First-principles data

Compound & Symmetry & Case & Functional & Remark & Result & measured \\
\hline
ordered MnAl$_{1.5}$Ga$_{1.5}$ & C222 & - & DFT (r2SCAN) & - & density of states N(E) averaged over approximately E$_F$ ± 0.2 eV 0.315 states/eV per atom; spin polarization P close to the Fermi level 48.98 %; largest atomic spin magnetic moment 2.320 μB & - \\
MgZn$_4$S$_3$Te$_2$ & R3m & - & PET-OMat-S (machine-learned potential) & - & K$_0$ 51 GPa & - \\
YBrClI & P-1 & - & hybrid DFT (HSE06) & - & calculated minimum vertical band gap 3.576 eV & - \\
wurtzite HgS & - & - & HSE06+D3(BJ) & - & atomic volume 25.1 Å³ per atom & HgS (F-43m): volume = 25.05 Å³/atom (diffraction) \\
COSe & R3m & ε$_{biax}$ = +1.5% in the (10-10) plane & HSE06+D3 & - & atomic volume 26.3 Å³ per atom & - \\
Rb$_2$SeCl$_6$ & Fm-3m & - & DFT (PBEsol) & - & atomic volume 27.5 Å³ per atom & volume = 27.59 Å³/atom (diffraction) \\
Ag2Al5 & C2/m & - & PET-OMat-S (machine-learned potential) & - & lowest ω$_{opt}$(Γ) (< 0 if imaginary) 43.87 1/cm & - \\
HgMn$_2$GeO$_6$ & R3 & - & DFT (PBEsol) & - & largest atomic spin magnetic moment 4.236 μB & - \\
Co$_4$AgRu$_5$ & P4/mmm & - & DFT (r2SCAN) & doubtful & K$_0$ 144 GPa & - \\
Cd4ZnSe3STe & C2 & C2 order with 40% unlike pairs & DFT (r2SCAN) & - & ΔH$_f$ -0.72 eV/atom & - \\
La$_2$Ni$_2$O$_5$ & C2/c & at p = 2 GPa & hybrid DFT (HSE06) & - & magnetic moment per atom 0.22 μB per atom & - \\
Ti$_2$Ag$_3$ & Cmcm & - & EAM (force field) & - & lowest ω$_{opt}$(Γ) (< 0 if imaginary) 70.70 1/cm & - \\
Ta3WB3 & R3m & at 6 GPa & MGGAC & - & calculated E$_{gap}$ 0.00 eV & - \\
Zr$_3$Pt & Cmcm & - & optB86b-vdW & - & density of states N(E) averaged over approximately E$_F$ ± 0.2 eV 0.983 states/eV per atom & - \\
TaPt$_7$ & C2/m & - & EAM (force field) & - & K$_0$ 240 GPa & - \\
MnFe2Pd2Ni7 & Pmm2 & -3% biaxial strain in the (001) plane & DFT (PBEsol) & - & density of states N(E) averaged over approximately E$_F$ ± 0.4 eV 0.874 states/eV per atom; spin polarization P close to the Fermi level -35.08 %; largest atomic spin magnetic moment 3.262 μB; average of the two in-plane principal stresses (tension taken as positive) -9.581 GPa & - \\
Cs2TaBr6 & Fm-3m & - & WC & - & Poisson's ratio ν$_H$ in the Hill approximation 0.258; aggregate compressional wave velocity V$_P$ 2.140 km/s; S-wave velocity of the polycrystalline material 1.222 km/s; θ$_D$ from the mean sound velocity 126.1 K & - \\
MgCdBe2Te4 & P3m1 & - & HSE12 & - & atomic volume 27.9 Å³ per atom & - \\
MgHf$_4$N$_5$ & I4/m & +0.75% strain applied along the [001] axis & DFT (r2SCAN) & - & density of states N(E) averaged over approximately E$_F$ ± 0.2 eV 0.201 states/eV per atom; energy relative to the unstrained structure 0.988 meV/atom; uniaxial normal stress (compression negative) 3.956 GPa & - \\
CaInSn & P6$_3$/mmc & at p = 2 GPa & PBEsol+D3(BJ)+SOC & - & calculated E$_{gap}$ 0.00 eV & - \\
α-Sb$_2$Te$_3$ & - & +2.4% shear, axes [11-20] and [1-100] & HSE06+D3 & - & calculated minimum vertical band gap 0.311 eV; energy relative to the unstrained structure 1.721 meV/atom; shear stress τ 0.714 GPa & - \\
BaSrNb$_2$O$_6$ & Imm2 & with the lattice vectors of BaSrTi$_2$O$_6$ & DFT (r2SCAN) & - & density of states N(E) averaged over approximately E$_F$ ± 0.2 eV 0.217 states/eV per atom & - \\
MnB$_4$ & Immm & - & hybrid DFT (HSE06) & - & atomic volume 7.2 Å³ per atom & MnB4 (C2/m): volume = 7.33 Å³/atom (diffraction) \\
LaTaSbO$_6$ & P312 & - & DFT (r2SCAN) & - & atomic volume 14.5 Å³ per atom & - \\
ScSeF & P6$_3$mc & - & hybrid DFT (HSE06) & - & calculated minimum vertical band gap 2.981 eV & - \\
Nb$_3$TeI$_7$ & P3m1 & - & rev-vdW-DF2 & - & m$_e$* 0.79 m_e & - \\
Fe$_7$Pd & Pmmm & - & v2-sregTM & - & calculated E$_{gap}$ 0.00 eV & - \\
MoMnAs & P-43m & +1.5% strain applied along the [110] axis & hybrid DFT (HSE06) & - & calculated E$_{gap}$ 0.00 eV & - \\
AuCu5 & P-62m & - & hybrid DFT (HSE06) & - & K$_0$ 129 GPa & - \\
LaScPd$_2$InGa & P2/m & - & r2SCAN-L & - & density of states N(E) averaged over approximately E$_F$ ± 0.4 eV 0.706 states/eV per atom & - \\
Ti$_2$RhAl$_3$ & Cmmm & - & DFT (r2SCAN) & - & ΔH$_f$ -0.62 eV/atom & - \\
EuNi$_2$Ga & P6$_3$/mmc & - & DFT (r2SCAN) & - & density of states N(E) averaged over approximately E$_F$ ± 0.2 eV 1.404 states/eV per atom; spin polarization P close to the Fermi level 63.18 %; G$_H$ 33.91 GPa; aggregate Young's modulus Y (VRH) 88.10 GPa; second-order elastic constant C$_{11}$ 174.6 GPa; second-order elastic constant C$_{12}$ 73.30 GPa & - \\